We ran LDA on AlNbO4 in Imm2 (+1% (001) biaxial strain) (remark: doubtful) and found that its harmonic average of the effective mass of holes over crystal directions is 1.624 m_0.
We ran GGA-PBEsol on Sn3SiC4 in P-43m (+0.5% biaxial strain in the (001) plane) and found that its D_calc is 6.228 g/cm3, its mean nearest-neighbor separation is 2.022 Å, its shortest C nearest-neighbour distance is 1.932 Å, its distance from C to its farthest first-shell neighbor is 2.173 Å and its lattice strain perpendicular to the (001) planes is -0.450 %.
When BaSr2MgGe2O8 in P-3m1 (-1.5% (0001) biaxial strain) is calculated with SevenNet-l3i5 (machine-learned potential), the cell volume per atom is 14 A^3/atom.
We ran HSE06 on α-BiB3O6 (+2.25% biaxial (100) strain at constant perpendicular cell length) and found that its theoretical smallest valence-to-conduction band gap at the same k-point is 5.611 eV.
We ran r²SCAN+D3(BJ) on MoTiSe2Te2 in P3m1 and found that its D(E) averaged from about 0.2 eV below to about 0.2 eV above E_F is 0.235 states/eV per atom.
When NaCl-type MnTe is calculated with GGA-PBEsol (remark: not the ground state), the magnetization M is 2.3 μB/atom.
When rutile SnO2 (starting from the rutile prototype) is calculated with rigid-ion Morse (force field), the bulk elastic modulus is 214 GPa. Measurements on it find a bulk modulus of 211.73 GPa (rutile, 298 K, isothermal, Hill average from single-crystal constants, ultrasonic pulse).
When cubic Laves phase SrIr2 is calculated with PET-OMat-S (machine-learned potential), the cell volume per atom is 19 A^3/atom.
When Ge in Pm-3m (under 10 GPa pressure) is calculated with GGA-PBE, the lattice parameter a is 2.609 Å, the D_calc is 6.795 g/cm3, the mean nearest-neighbor separation is 2.609 Å and the mean distance between the germanium site and the 6 closest atoms is 2.609 Å. As measured, Ge (diamond, Fd-3m) at ambient pressure has a density of 5.32 g/cm³ (298 K).
We ran LAK on Au in Im-3m and found that its cell volume per atom is 19 A^3/atom. In experiments on Au (Fm-3m), the volume is 16.96 Å³/atom (diffraction).
We ran PET-OMat-S (machine-learned potential) on ordered AgZn0.5Hg0.5AsS3 in P1 and found that its bulk elastic modulus is 32 GPa.
When Ba2LaNa3O6 in P4/mmm is calculated with GGA-PBEsol, the D_calc is 4.495 g/cm3, the mean nearest-neighbor separation is 2.302 Å, the lattice parameter a is 4.030 Å, the unit-cell parameter c is 13.16 Å and the average Na-site bond length (first coordination sphere) is 2.132 Å.
When PtNiSi2 in Pmn21 is calculated with GGA-PBEsol, the lattice parameter a is 3.475 Å, the cell length b is 5.359 Å, the unit-cell parameter c is 5.776 Å, the D_calc is 9.569 g/cm3, the mean nearest-neighbor separation is 2.345 Å and the shortest Pt nearest-neighbour distance is 2.343 Å.
When TiTaCN in R3m (under 6 GPa pressure) is calculated with LDA, the cell volume per atom is 10 A^3/atom.
We ran GGA-PBE on TiCoNi2 in Amm2 and found that its cell volume per atom is 12 A^3/atom.
We ran rigid-ion Morse (force field) on Ni2GeO4 in Fd-3m (+0.8% (001) biaxial strain) and found that its strain energy per atom is 1.097 meV atom⁻¹ and its ⟨σ_∥⟩ (tension positive) is 2.142 GPa.